Simulation summary

Ti4VN4 in I4/m, compare: mixture
functional: RPBE
volume in RPBE: 10.50 Å³ per atom
formation energy in RPBE: -1.357 eV per atom
largest moment on an atom in RPBE: 0.08 μB

CaCuBi in P6_3/mmc, compare: mixture
functional: RPBE
volume in RPBE: 26.54 Å³ per atom
formation energy in RPBE: -0.469 eV per atom

AgNOF4 in P2_1/c, compare: mixture
functional: RPBE
volume in RPBE: 17.71 Å³ per atom
formation energy in RPBE: -0.798 eV per atom

Sr2ScO3Cl in P4/nmm, compare: mixture
functional: RPBE
volume in RPBE: 18.22 Å³ per atom
formation energy in RPBE: -2.859 eV per atom

Cu3CdAs4 in I-42m, compare: mixture
functional: RPBE
volume in RPBE: 22.90 Å³ per atom
formation energy in RPBE: 0.242 eV per atom

Ta2VC2 in R-3m, compare: mixture
functional: RPBE
volume in RPBE: 12.19 Å³ per atom
formation energy in RPBE: -0.507 eV per atom

Co2Si in Pnma, compare: mixture
functional: RPBE
volume in RPBE: 10.89 Å³ per atom
formation energy in RPBE: -0.396 eV per atom
largest moment on an atom in RPBE: 0.61 μB
measured: volume = 10.89 Å³/atom (diffraction), formation enthalpy = -115 kJ/mol, or -0.399 eV/atom (298 K)